Calculated properties

When ordered Hg0.8Zn0.2S0.2Te0.8 (Cm) is calculated with Stillinger-Weber (force field), the volume is 30.6 A^3/atom. When TaNbNi (Ima2) is calculated with r²SCAN, the lattice parameter along the a axis is 4.851 Å, the b lattice parameter is 6.196 Å, the unit-cell parameter c is 6.196 Å, the mass density is 11.86 g cm⁻³ and the nearest-neighbor distance averaged over all atoms is 2.561 Å. When alpha-SnS (Pnma) (+2.4% biaxial strain in the (010) plane, other dimensions held) is calculated with GGA-PBEsol (remark: doubtful: it relaxed to a cell whose proportions differ from the given one's by over 8%; without LO-TO splitting), the highest Γ-point phonon frequency is 272 1/cm. When SrAgSCl (P4/nmm) is calculated with r²SCAN, the mass density is 4.734 g cm⁻³, the nearest-neighbor distance averaged over all atoms is 2.797 Å, the lattice parameter along the a axis is 4.440 Å, the unit-cell parameter c is 9.357 Å and the S-site bond length averaged over the 4 nearest neighbours is 2.701 Å. When InGaAl4P2As4 (Cm) (+2% biaxial strain in the (100) plane) is calculated with GGA-PBEsol, the energy difference ΔE with respect to the unstrained lattice is 8.698 meV atom⁻¹ and the direction-averaged in-plane stress σip (positive for tension) is 2.980 GPa. When Sn2PbSi (I-42d) is calculated with r²SCAN, the lattice parameter along the a axis is 6.393 Å, the unit-cell parameter c is 12.63 Å, the mass density is 6.083 g cm⁻³, the nearest-neighbor distance averaged over all atoms is 2.694 Å and the average bond length from Si to its 4 closest atoms is 2.624 Å. When Au3NbTe4 (P-43m) is calculated with GGA-PBEsol, the bulk modulus B0 is 31 GPa. When CaCu4In (F-43m) is calculated with mBEEF, the volume is 15.7 A^3/atom. We ran GAM on KBe4As3 (P4/mmm) and found that its single-crystal elastic constant C33 is 68.68 GPa, its single-crystal elastic constant C44 is 17.67 GPa, its VRH Poisson's ratio is 0.255, its polycrystalline P-wave velocity is 4.702 km s⁻¹, its polycrystalline transverse sound velocity is 2.698 km s⁻¹ and its θD from the mean sound velocity is 342.1 K. We ran HSE on Ti2N (P-3m1) and found that its volume is 12.2 A^3/atom. Experiment gives Ti2N (I41/amd) a volume of 12.58 Å³/atom (diffraction). When CuAu3In8 (Pm-3m) is calculated with PET-OMAD-S (machine-learned potential), the volume is 22.6 A^3/atom. When NbV2MoB4 (Amm2) is calculated with GGA-PBEsol, the near-Fermi-level density of states (DOS, window half-width ≈ 0.2 eV) is 0.387 states/eV per atom, the arithmetic mean of the Voigt and Reuss shear moduli is 222.5 GPa, the E_VRH is 533.0 GPa, the VRH Poisson's ratio is 0.198, the polycrystalline P-wave velocity is 9.141 km s⁻¹ and the polycrystalline transverse sound velocity is 5.610 km s⁻¹.